How well do first-principles methods describe Bi7Ta3O18 (C2/m)?

Volume: calculated: r2SCAN 14.59 Å³/atom | expt.: 14.47 Å³/atom (293 K, diffraction)